Calculated properties

Compound & Symmetry & System & Functional & Result & measured \\
\hline
AlPO4 & P21 & -1.2% biaxial strain in the (001) plane & HSE06 & theoretical smallest direct gap 7.403 eV; strain energy E$_s$ 0.464 meV atom⁻¹; mean in-plane stress σ$_∥$ (positive = tensile) -0.365 GPa & - \\
HgSc2Se2Te2 & C2 & -1.5% biaxial strain in the (001) plane & r2SCAN0 & theoretical smallest direct gap 2.855 eV & - \\
HfSiO4 & I41/amd & -3% uniaxial strain along [110] & HSE06 & theoretical smallest direct gap 7.620 eV & - \\
Al3P2As & P3m1 & +2.25% biaxial strain in the (0001) plane & LDA+SOC & theoretical smallest direct gap 1.970 eV & - \\
AlB4N5 & Imm2 & - & OFR2 & theoretical smallest direct gap 3.386 eV & - \\
PbZnSSe & #156 & - & HSE06 & theoretical smallest direct gap 2.020 eV & - \\
LiAgGa$_2$Te$_4$ & #82 & +3.6% uniaxial strain along [110], other dimensions held & HSE06 & theoretical smallest direct gap 1.775 eV; strain energy E$_s$ 6.888 meV atom⁻¹; stress along the uniaxial loading direction (positive for tension) 1.952 GPa & - \\
NaTlSeTe & I212121 & - & HSE06 & theoretical smallest direct gap 1.432 eV & - \\
Ag2ZnGeS2Se2 & Fmm2 & - & HSE12 & theoretical smallest direct gap 1.418 eV & - \\
cristobalite-type GeO$_2$ & #92 & - & r2SCAN & theoretical smallest direct gap 4.199 eV & GeO2 (rutile, P42/mnm): band gap 4.68 eV \\
Li$_4$AgAu$_3$O$_4$ & #12 & - & RS-DDH & theoretical smallest direct gap 1.907 eV & - \\
rutile SnO2 & P42/mnm & +1.5% shear strain between [001] and [110] & PBEsol & theoretical smallest direct gap 0.916 eV & unstrained SnO2 (P42/mnm): band gap 3.6 eV (300 K, optical) \\
defect chalcopyrite CdAl$_2$Se$_4$ & - & - & DD-r2SCANH & theoretical smallest direct gap 3.669 eV & band gap 3.08 eV (13 K, optical energy gap) \\
ZnInGaHfN$_4$ & #6 & - & optB88-vdW & theoretical smallest direct gap 0.389 eV & - \\
Ca4MgTe5 & Immm & -1% biaxial strain in the (001) plane & HISS & theoretical smallest direct gap 2.939 eV & - \\
BiNbO$_4$ & #36 & - & HSE06 & theoretical smallest direct gap 3.981 eV & BiNbO4 (P-1): optical gap 3.36 eV (at an unstated temperature, by diffuse reflectance, on a polycrystal) \\
MgHgSe$_2$ & #122 & +2% uniaxial strain along [001], other dimensions held & DD-r2SCANH & theoretical smallest direct gap 1.944 eV & - \\
Rb$_2$Cd$_2$F$_4$BrCl & #107 & at 0.5 GPa & WC & theoretical smallest direct gap 2.970 eV & - \\
Al$_8$P$_5$Sb$_3$ & #6 & +2.25% biaxial strain in the (010) plane, other dimensions held & B1WC & theoretical smallest direct gap 1.257 eV & - \\
LiVF$_6$ & #12 & -1.2% uniaxial strain along [001] & Hartree-Fock & theoretical smallest direct gap 14.88 eV & - \\
Ge$_2$SSe$_3$ & #6 & - & HSE06+D3(BJ) & theoretical smallest direct gap 0.660 eV & - \\
YScInN$_3$ & #156 & -1% biaxial strain in the (0001) plane & HSE06 & theoretical smallest direct gap 3.056 eV & - \\
Pb2AlTaO6 & Pmm2 & - & HSE06 & theoretical smallest direct gap 2.510 eV & - \\
SnHfSiGeO$_7$ & #1 & -2.4% uniaxial strain along [001] & HSE06 & theoretical smallest direct gap 4.186 eV & - \\
RbKAuAs & #40 & - & DD-RSH-CAM & theoretical smallest direct gap 2.109 eV & - \\
tetragonal perovskite SrHfO$_3$ & - & +3% biaxial strain in the (100) plane & HISS & theoretical smallest direct gap 6.193 eV & SrHfO3 (Pnma): band gap 6.1 eV (film, spectroscopic ellipsometry) \\
Rb3VO4 & I-42m & on the lattice of K3VO4 & HSE06 & theoretical smallest direct gap 5.278 eV & - \\
MgCdZn2TeSe3 & Cm & +1.5% shear strain between [010] and [001] & HSE06 & theoretical smallest direct gap 2.159 eV & - \\
γ′-GaSe & R-3m & - & HSEsol & theoretical smallest direct gap 1.631 eV & GaSe (P-6m2): smallest direct gap 2.13 eV (10 K, quoted from Cingolani 1988) \\
Ca$_2$Cu$_4$SeS$_3$ & #8 & - & mBJ & theoretical smallest direct gap 1.991 eV & - \\
AlB$_2$N$_3$ & #36 & at 8 GPa & r2SCAN & theoretical smallest direct gap 5.226 eV & - \\
BaMoS4 & I41/a & - & HSE06@PBE & theoretical smallest direct gap 2.114 eV & - \\